Simulation summary

According to r2SCAN, tetragonal niobium molybdenum boride Nb2MoB2 (space group P4/mbm) has a heat of formation of -0.72 eV per atom.

According to r2SCAN, tetragonal nickel zinc germanide Ni2Zn2Ge (space group I4/mmm) has a heat of formation of -0.15 eV per atom.

According to PBE, 9R-SiC has a heat of formation of -0.20 eV per atom. When SiC (phase not stated) is measured, the formation enthalpy is -65.3 kJ/mol, or -0.338 eV/atom (298 K, marked uncertain).

At the HSE06 level, Hg3Re2O8S2 (space group R-3m) shows a heat of formation of -1.12 eV per atom.

According to r2SCAN, rhombohedral InPa(BO3)2 (space group R-3) has a heat of formation of -2.71 eV per atom.

According to r2SCAN, monoclinic lithium copper oxide Li2CuO2 (space group C2/c) has a heat of formation of -1.44 eV per atom. In experiments on Li2CuO2 (Immm), the formation enthalpy is -780.6 kJ/mol (powder, 298 K, HCl solution calorimetry at room temperature).

According to r²SCAN+rVV10, tetragonal cesium sodium sulfide CsNaS (space group P4/nmm) has a heat of formation of -1.32 eV per atom.

According to r2SCAN, cubic chromium fluoride CrF3 (space group Fd-3m) has a heat of formation of -3.09 eV per atom. Measurements on CrF3 (R-3c) find a formation enthalpy of -1147 kJ/mol (298.15 K, critical assessment of measured equilibria).

According to r²SCAN+D4, NH4HPCl3 (space group P-1) has a heat of formation of -0.62 eV per atom.

At the r²SCAN+rVV10 level, orthorhombic cesium silver lanthanum chloride CsAgLaCl5 (space group Ima2) shows a heat of formation of -2.18 eV per atom.

According to r2SCAN, epsilon-Ag3Sn (space group Pmmn) has a heat of formation of 0.02 eV per atom. Experimentally, Ag3Sn (Pmmn) has a formation enthalpy of -16.8 kJ/mol (298 K).

According to HSE06, orthorhombic strontium nickel hydride Sr2NiH5 (space group Pmn21) has a heat of formation of -0.54 eV per atom.